Q: What does MACE-MPA-0 (machine-learned potential) give for Sr2K2AsPO8 (Amm2)?
A: The volume is 16 Å3/atom.

Q: What does PBEsol on HSE06 bands + SOC give for wurtzite BeS (No. 186) (external pressure of 16 GPa)?
A: The orientation-averaged mobility of holes at 300 K is 347.3 cm2/V·s, the μh (⊥ c, 300 K) is 398.6 cm2/V·s and the hole drift mobility μp (∥ c, T = 300 K) is 244.9 cm2/V·s.

Q: What does rev-vdW-DF2 give for Ga3SbNAs3 (Pmm2)?
A: The density of states within about 0.2 eV of the Fermi energy is 0.454 states/eV per atom.

Q: What does rVV10 give for V3S5Se (P3m1)?
A: The bulk modulus B is 49 GPa.

Task: estimate the DFT-HSE06 result for PdB (I41/amd).
Answer: volume 11 Å3/atom

Q: What does DFT-PBEsol give for CdZnSnSe4 (No. 82) (remark: without LO-TO splitting)?
A: The highest phonon wavenumber at q = 0 (without LO–TO splitting) is 238 cm-1.

Q: What does SevenNet-l3i5 (machine-learned potential) give for TiCoSb (No. 129)?
A: The min. optical phonon freq. at Γ (imag. as negative) is 68.26 cm-1.

Task: estimate the DFT-PBEsol result for V2Au (C2/m) (-2.4% uniaxial strain along [001], other dimensions held).
Answer: density of states within about 0.2 eV of the Fermi energy 0.979 states/eV per atom, E(ε) − E(0) 6.456 meV atom⁻¹ and applied uniaxial stress (σ > 0 for tension) -6.192 GPa

Task: estimate the PBEsol+DMFT result for NiAl4Ga (No. 123) (in the NiAl4Si lattice).
Answer: largest long-lived d-shell local moment in the paramagnetic state 0.000 Bohr magnetons, largest instantaneous d-electron local moment 0.944 Bohr magnetons and QP mass enhancement 1.021

Task: estimate the DFT-r2SCAN result for In5AlN3P3 (No. 156) (applied [0001]–[1-100] shear of +3.6%) (remark: without LO-TO splitting).
Answer: highest phonon wavenumber at q = 0 (without LO–TO splitting) 698 cm-1

Q: What does DFT (LDA) give for ScAuGe (No. 216) (ε_[111] = -1.6%, uniaxial)?
A: The E(ε) − E(0) is 2.633 meV atom⁻¹ and the applied uniaxial stress (σ > 0 for tension) is -2.700 GPa.

Task: estimate the DFT-r2SCAN result for HfTaNbAl9 (Fmm2).
Answer: formation enthalpy -0.4 eV per atom

Q: What does DFT-r2SCAN give for SnZn4Se5 (No. 119)?
A: The formation enthalpy is -0.7 eV per atom.

As measured, BaZnO2 (P3121) at ambient pressure has a volume of 16.84 Å³/atom (diffraction).
Q: What does PET-OMAD-S (machine-learned potential) give for BaZnO2 (No. 166) (external pressure of 1 GPa)?
A: The volume is 21 Å3/atom.

Q: What does DFT-PBEsol give for Al3P2Sb (No. 119) (in the Al3P2As lattice)?
A: The theoretical electronic band gap is 0.7 eV.

Task: estimate the r2SCAN+SOC result for Cu2Ti4SbP5 (No. 42).
Answer: formation enthalpy -0.6 eV per atom

Q: What does PET-OMat-S (machine-learned potential) give for VNi6Sn (No. 123)?
A: The formation enthalpy is -0.2 eV per atom.

Task: estimate the PET-MAD-S 1.6 (machine-learned potential) result for CaBr2Cl2 (No. 2).
Answer: volume 29 Å3/atom

Task: estimate the DFT-PBEsol result for Sb2O2Se (I4/mmm) (remark: without LO-TO splitting).
Answer: highest phonon wavenumber at q = 0 (without LO–TO splitting) 424 cm-1

Q: What does PBEsol on HSE06 bands + SOC give for ordered InSe0.5S0.5 (No. 8) (ε_[010] = -1%, uniaxial)?
A: The directionally averaged electron mobility at 300 K is 158.0 cm2/V·s, the electron mobility along the stress direction at 300 K is 116.5 cm2/V·s, the electron mobility μe at 300 K averaged over directions normal to the stress axis is 178.7 cm2/V·s, the orientation-averaged mobility of holes at 300 K is 99.30 cm2/V·s, the hole mobility parallel to the applied stress at 300 K is 84.82 cm2/V·s and the mean transverse hole mobility μh (⊥ loading axis, T = 300 K) is 106.5 cm2/V·s.

Task: estimate the MACE-MPA-0 (machine-learned potential) result for YRh2NiB (No. 123).
Answer: bulk modulus B 159 GPa

Task: estimate the DFT-r2SCAN result for KCaBr3 (Cmcm) (remark: without LO-TO splitting).
Answer: highest phonon wavenumber at q = 0 (without LO–TO splitting) 221 cm-1

Task: estimate the DFT-r2SCAN result for RbAlMo2O8 (P-3m1) (remark: without LO-TO splitting).
Answer: highest phonon wavenumber at q = 0 (without LO–TO splitting) 1016 cm-1

Q: What does rSCAN give for Hf2WSi6 (No. 21)?
A: The density of states within about 0.2 eV of the Fermi energy is 0.212 states/eV per atom.